Simulation summary

- La₄N₇NiTi₂ (space group #131): DFT-r2SCAN (remark: the magnetic order is undecided) total magnetic moment per atom 0.07 μB per atom
- Se₃Si₂ (space group #5): r²SCAN+rVV10 volumetric mass density 3.70 g/cc, signed distance to the hull of all other phases (positive above) 37 meV atom⁻¹, cohesive energy 3.96 eV per atom
- F₄FeLi₂ (space group #55): r²SCAN+U (remark: the magnetic order is undecided) largest atomic magnetic moment 3.43 μB, saturation magnetisation μ_0M_s 0.62 T, lowest energy among non-FM spin configurations, referenced to FM 0.0 meV per magnetic atom
- AlSb₃Sn₃ (space group #156): r²SCAN+rVV10 volume per atom 29.7 Å3/atom
- GaLaMo (space group #62): DFT-r2SCAN heat of formation -0.13 eV per atom
- BiCrGeO5 (space group Pbam): r²SCAN+U+rVV10 total magnetic moment per atom 0.00 μB per atom
- InNb₂Sn (space group #10): DFT-r2SCAN heat of formation -0.12 eV per atom
- orthorhombic dicalcium silicide (space group #62): r²SCAN+rVV10 heat of formation -0.56 eV per atom; vs lab value: formation enthalpy -168 kJ/mol (powder, 298 K, Knudsen effusion mass spectrometry and microbalance)
- Cu₂NiO₃ (space group #12): r²SCAN+U heat of formation -0.88 eV per atom
- IrMoOs₈ (space group #38): DFT-r2SCAN volume per atom 14.2 Å3/atom
- Co₂Rh (space group #62), double counting: fixed, bands: r2scan, kelvin: 600: r²SCAN+DMFT at 600 K with a fixed double counting, paramagnetic energy gap from paramagnetic DMFT 0.0 eV, DMFT long-time local moment along one axis in the paramagnetic state, maximum over sites 0.71 μB, maximum DMFT instantaneous local moment √⟨m_z²⟩ 1.59 μB
- B1 scandium arsenide: MS2 heat of formation -1.46 eV per atom; vs lab value: formation enthalpy -272.7 kJ/mol, or -1.413 eV/atom (NaCl type, 298 K)
- O₅SrZr₂ (space group #33): DFT-r2SCAN total magnetic moment per atom 0.00 μB per atom
- KSbF₆ (potassium hexafluoroantimonate) (space group #225): AFQMC on the volume (with the RPA's size correction) equilibrium volume V0 from auxiliary-field QMC 22.57 Å3/atom, relative change in cell volume on going from DFT to auxiliary-field QMC -2.6 %
- InWN3 (space group I212121): DFT-r2SCAN total magnetic moment per atom 0.00 μB per atom
- hexagonal CsMgCl3 (space group P63/mmc): DFT-r2SCAN volume per atom 28.6 Å3/atom
- AgO₄Zn₃ (space group #136): DFT-r2SCAN total magnetic moment per atom 0.00 μB per atom
- TaMo2O6 (space group Pna21): DFT-HSE06 mean altermagnetic spin-splitting energy calculated with the HSE06 hybrid functional 0.016 eV
- Pt2TeSe4 (space group P-1): r²SCAN+rVV10 computed electronic band gap 0.00 eV
- AgCu2AsS4 (space group I-4), (112) surface: r²SCAN+rVV10 (remark: may be polar) surface energy γ 0.49 J m-2
- ordered Sn₀.₈Si₀.₂ (space group #164): DFT-r2SCAN volumetric mass density 5.34 g/cc, signed distance to the hull of all other phases (positive above) 288 meV atom⁻¹, cohesive energy 3.25 eV per atom, electronic DOS g(EF) 0.29 per eV per atom
- GeIn₂N₄Zn (space group #160): DFT-r2SCAN total magnetic moment per atom 0.00 μB per atom
- ZrTaV2Se6 (space group P-1): r²SCAN+rVV10 total magnetic moment per atom 0.00 μB per atom
- calcite-type iron borate (101̄4) surface: r²SCAN+U VBM depth below vacuum 7.28 eV